B1 SrTe; DFT (PBE); theoretical band gap 1.65 eV [lab value: smallest direct gap 3.6 eV (optical spectroscopy)]
CaCu2S2 (space group I4/mmm, tetragonal); PBE0; theoretical band gap 2.83 eV
PbHgTe2 (space group R-3m, rhombohedral), at a pressure of 1 GPa; DFT (PBE); density of states within about 0.2 eV of the Fermi level 0.353 states/eV per atom; mean Fermi velocity 6.398 10⁵ m/s
Ag6ZnMg (space group P4/mmm, tetragonal); DFT-LDA; theoretical band gap 0.00 eV
LaZrNO2 (space group Pmma, orthorhombic), at a pressure of 5 GPa; revPBE; theoretical smallest direct gap 1.428 eV [lab value: LaZrNO2 (Pnma) at ambient pressure: band gap 2.8 eV]
Fe2PdCu (space group P3m1); DFT (PBEsol); net magnetic moment 1.39 μB per atom
Pt2TlS3 (space group P-3m1, trigonal); DFT (PBE); lattice constant a 7.202 Å; lattice constant c 6.243 Å; density 8.179 g/cm³; mean distance to the nearest neighbour 2.489 Å; shortest distance from S to its first shell of neighbours 2.360 Å; longest distance from S to its first shell of neighbours 2.416 Å
Cd5Se2Te3 (space group I-4m2, tetragonal); bond-order (force field); volume 31.3 Å³ per atom
LaPdCu4 (space group R3m); DFT (PBEsol); density of states within about 0.2 eV of the Fermi level 0.510 states/eV per atom
InGaAlP3 (space group P3m1), +2% biaxial strain in the (0001) plane, other dimensions held; TASK; mean electron effective mass 0.18 electron masses
CsCdSb (space group P4/nmm, tetragonal); r²SCAN+D4 (remark: without LO-TO splitting); highest zone-center phonon frequency 140 cm⁻¹
GeSi3O8 (space group P-4m2, tetragonal), at a pressure of 6 GPa; SevenNet-0 (machine-learned potential); volume 17.5 Å³ per atom
θ-Al2O3 (space group C2/m), +1.5% biaxial strain in the (001) plane; DFT (PBE) (remark: doubtful); energy relative to the unstrained cell 5.069 meV/atom
wurtzite CdSe (space group P6_3mc, hexagonal); DFT (PBEsol); lattice constant a 4.304 Å; lattice constant c 7.026 Å; density 5.638 g/cm³; mean distance to the nearest neighbour 2.634 Å [lab value: a = 4.3, c = 7.002 Å (wurtzite), density 5.66 g/cm³ (cadmoselite, wurtzite type, X-ray density)]
Tm3Ni13B2 (space group P6/mmm, hexagonal); DFT (PBE); lattice constant a 4.898 Å; lattice constant c 10.87 Å [lab value: a = 4.92 Å (298 K)]
zincblende GaN (space group F-43m, cubic); LAK; theoretical band gap 2.33 eV [lab value: band gap 3.3 eV (zincblende, 0 K)]
Ni3Al4 (space group C2/m, monoclinic); PET-OMAD-S (machine-learned potential); volume 14.1 Å³ per atom
NaLuS2 (space group R-3m, rhombohedral); revPBE; hole mass (harmonic mean over directions) 0.518 m_e
SiGe (space group P3m1), -1% uniaxial strain along [1-100]; HSE06@PBE; theoretical band gap 0.74 eV [lab value: Si0.5Ge0.5 (alloy, amorphous): optical gap 1.45 eV (film, hydrogenated a-Si,Ge:H, about 50 at.% Ge, glow discharge, Tauc plot)]
Sb4As3I3 (space group C2/m, monoclinic); DFT-LDA; density of states within about 0.2 eV of the Fermi level 0.445 states/eV per atom
TaNbC2 (space group P-6, hexagonal), -2.4% biaxial (0001) strain at constant perpendicular cell length; CHGNet 0.3.0 (machine-learned potential); energy relative to the unstrained cell 29.76 meV/atom; mean in-plane stress, positive in tension -16.14 GPa
ScGaN2 (space group R-3m, rhombohedral), +1% biaxial (0001) strain at constant perpendicular cell length; DFT (PBE); static dielectric constant 60.8
Ag2ClBr (space group Imma, orthorhombic), ε_biax = +2.4% in the (001) plane; GFN1-xTB (tight binding); energy relative to the unstrained cell 3.631 meV/atom; mean in-plane stress, positive in tension 1.028 GPa
WSeTe, sheet, +1% uniaxial strain in its plane, at right angles to a shortest lattice vector; HSE06 hybrid DFT; theoretical band gap 1.92 eV